Within r²SCAN+D3(BJ), Sb4Te4I3Cl in Cm is found to have a harmonic average of the effective mass of holes over crystal directions of 0.624 m0.

IrNiPtV in #47 was studied in PBEsol+DMFT, where its largest long-lived d-shell local moment in the paramagnetic state equals 0.404 μ_B, its largest instantaneous d-shell magnetic moment equals 1.861 μ_B and its effective mass enhancement equals 1.369.

Mg3BN3 in P4/mmm was studied in GGA-PBEsol, where its C33 equals 271.3 GPa, its C44 equals 21.05 GPa, its Hill-averaged Poisson ratio equals 0.313, its longitudinal wave speed c_L in a polycrystal equals 8.231 km s⁻¹, its isotropic aggregate V_S equals 4.297 km s⁻¹ and its elastic Debye temperature θ_D equals 650.6 K.

IrRuScZr in #216 was studied in HSE, where its volume equals 16.9 Å³ per atom.

ordered AlClI1.5Br0.5 in #1 was studied in HSE06+D3(BJ), where its electron effective mass m* equals 0.77 m0.

Pb2SSnTe2 in #156 (at 1.5 GPa) was studied in r²SCAN, where its change in cell volume equals -3.799 %.

zeta-N3Ti4 was studied in r²SCAN+SOC (remark: doubtful: it includes the strain energy of another functional's geometry), where its enthalpy of formation equals -1.76 eV atom⁻¹.

Ag2KSbSe4 in #121 ((100) in-plane biaxial strain of +1%, no out-of-plane cell relaxation) was studied in r²SCAN-L, where its strain energy equals -4.458 meV atom⁻¹ and its average in-plane stress (tensile positive) equals 0.202 GPa.

Within optB88-vdW+SOC, HfS2Se2Ta in #10 is found to have a density of states N(E) averaged over approximately E_F ± 0.4 eV of 0.409 states/eV per atom.

β-Li3N was studied in HSE, where its density equals 1.739 g/cm3, its average nearest-neighbor distance ⟨d_NN⟩ equals 2.037 Å, its a equals 3.506 Å, its c-axis lattice parameter equals 6.248 Å and its avg. distance from N to its 11 NNs equals 2.175 Å. When it is measured, a = 3.552, c = 6.311 Å (β). When Li3N (P6/mmm) is measured, the density is 1.28 g/cm³.

Co4FeMn3 in #229 was studied in r²SCAN, where its density of states N(E) averaged over approximately E_F ± 0.4 eV equals 0.689 states/eV per atom, its degree of spin polarisation around E_F equals 48.33 %, its highest Gamma-point phonon wavenumber of the calculated cell equals 321.0 cm⁻¹, its maximum local spin moment equals 3.072 μ_B and its E_mix (ref. CoFe and CoMn, both Pm-3m) equals -11.14 meV atom⁻¹.

BaCd2S3 in #71 was studied in N12, where its calculated bandgap equals 1.08 eV.

CsCl-type HfRh was studied in AM05, where its volume equals 16.7 Å³ per atom. Measurements on it find a volume of 16.80 Å³/atom (diffraction).

Within r²SCAN, InO4Rb2Tl in #10 (remark: doubtful) is found to have a harmonic average of the effective mass of holes over crystal directions of 1.255 m0.

Pt7Sc in #225 was studied in HSE12+SOC, where its calculated bandgap equals 0.00 eV.

Within SOGGA, ordered AlAs0.2Sb0.8 in #8 is found to have an electron effective mass m* of 0.38 m0.

ScTa3Zr2 in #189 was studied in SevenNet-l3i5 (machine-learned potential), where its incompressibility equals 137 GPa.

MgAl2GeO6 in R3 was studied in r²SCAN, where its electron effective mass m* equals 0.42 m0.

VB2 in R-3m was studied in GGA-PBEsol, where its volume equals 8.7 Å³ per atom. Experiment gives VB2 (P6/mmm) a volume of 7.93 Å³/atom (295 K, diffraction).

HfK2O6Te in #225 (+1.2% [001] uniaxial strain) was studied in r²SCAN+D3(BJ), where its static relative permittivity equals 16.1.

Al3In3NP5 in #156 was studied in HSE, where its calculated minimum direct band gap equals 0.319 eV and its harmonic average of the effective mass of holes over crystal directions equals 0.296 m0.

Within r²SCAN+rVV10, In2PbSn in #119 (-1% [010] uniaxial strain) is found to have a volume of 27.4 Å³ per atom.

Ta2NbRu in P4/mmm was studied in rev-vdW-DF2, where its frequency of the lowest Γ-point optical mode (negative values denote imaginary frequencies) equals 117.5 cm⁻¹.

W3Pt6CoCu2 in Cmmm was studied in r²SCAN, where its enthalpy of formation equals -0.24 eV atom⁻¹.

BiLiRb2 in #63 (biaxially strained by +2% in the (001) plane) was studied in r²SCAN+SOC, where its strain energy equals 2.297 meV atom⁻¹ and its average in-plane stress (tensile positive) equals 0.427 GPa.

Ga2La6NO in #225 was studied in PET-OMAD-S (machine-learned potential), where its Voigt–Reuss–Hill shear modulus equals 24.68 GPa, its E_Hill equals 65.75 GPa, its C11 equals 124.9 GPa, its C12 equals 35.27 GPa, its C44 equals 16.19 GPa and its Hill-averaged Poisson ratio equals 0.332.

F2Li2O6SeTe in #8 was studied in r²SCAN+D4, where its ε_∞ (isotropic average) equals 2.506 and its directionally averaged long-wavelength refractive index equals 1.583.

ordered Sn1.5Si1.5Pb in #156 (biaxially strained by +1% in the (10-10) plane) was studied in GGA-PBEsol, where its frequency of the lowest Γ-point optical mode (negative values denote imaginary frequencies) equals 28.74 cm⁻¹.

Within MACE-MPA-0 (machine-learned potential), Al3As4In3Sb2 in #156 (biaxially strained by -1% in the (11-20) plane) is found to have a strain energy of 1.792 meV atom⁻¹ and an average in-plane stress (tensile positive) of -1.014 GPa.

Within MACE-MPA-0 (machine-learned potential), AgAlScZn in #216 (biaxially strained by +1% in the (001) plane) is found to have a strain energy of 0.654 meV atom⁻¹ and an average in-plane stress (tensile positive) of 0.629 GPa.

Within Stillinger-Weber (force field), ordered Hg0.6Zn0.4Se in #44 is found to have a frequency of the lowest Γ-point optical mode (negative values denote imaginary frequencies) of 40.57 cm⁻¹.

Within GGA-PBEsol, HgSe in Pmmn (remark: without LO-TO splitting) is found to have a top zone-centre optical mode of 183 cm⁻¹. In the lab, HgSe (F-43m) shows a highest zone-centre phonon of 133 cm⁻¹ (90 K, Raman scattering).